First-principles data

r2SCANh run on paraelectric antimony sulfoiodide [Pnma, #62] finished: electronic contribution to the dielectric constant = 7.77 [measured: SbSI (phase not stated): electronic permittivity = 10 (along c, 295 K)]
PBE0 run on tetragonal Ba1 La2 O5 Zn1 [I4/mcm, #140] finished: electronic contribution to the dielectric constant = 4.14
BLYP run on perovskite KMgF3 [Pm-3m] finished: electronic contribution to the dielectric constant = 2.04 [measured: electronic permittivity = 1.85 (single crystal, infrared reflectivity at room temperature)]
r2SCAN run on Na2W2O7 [Cmce], on the r2SCAN+rVV10 structure finished: electronic contribution to the dielectric constant = 3.14
r2SCANh run on fergusonite samarium niobate finished: electronic contribution to the dielectric constant = 4.27
r2SCAN+rVV10 run on 1T-zirconium disulfide [P-3m1, #164] finished: electronic contribution to the dielectric constant = 8.06 [measured: electronic permittivity = 9.23 (CdI2 type, in the basal plane, 298 K, infrared reflectance)]
LDA run on zinc-blende GaAs [F-43m] finished: electronic contribution to the dielectric constant = 14.0 [measured: electronic permittivity = 10.9 (cubic)]
HSE06 run on CdCl2-type cobalt(II) chloride finished: electronic contribution to the dielectric constant = 2.96